| Formula | Space group | Theory | Result |
|---|---|---|---|
| SnO | Pca21 | HSE06 with spin-orbit coupling | ΔEg (smallest vertical gap minus band gap, HSE06 with SOC) 0.52 eV; HSE06 band gap reduction due to spin-orbit coupling 0.05 eV |
| LiInSiO4 | Pnma | DFT (r2SCAN) | density 4.60 g/cc; energy relative to competing phases -10 meV atom⁻¹; cohesion energy 5.36 eV/atom |
| Pt3V | P6_3/mmc | DFT (r2SCAN) | calculated band-gap energy 0.00 eV |
| Ca3SiO5 | P4/ncc | PBEsol ΔSCF, scaled to measurement | estimated position of the lowest-energy 4f–5d absorption of trivalent cerium 3.11 eV |
| SrGe | P2_1/c | DFT (r2SCAN) | density 4.68 g/cc; energy relative to competing phases 71 meV atom⁻¹; cohesion energy 3.49 eV/atom |
| Sn3GaI5Cl4(0001) surface | P-3 | r2SCAN+rVV10 | ionization energy (IE) calculated with a semilocal XC functional 7.45 eV; semilocal EA 5.18 eV |
| TiCa4N4 | Cmcm | hybrid DFT (HSE06) | calculated band-gap energy 2.78 eV |
| Co2PdTe6 | P-31m | r2SCAN+rVV10 | exfoliation energy 38.7 meV/Å^2 |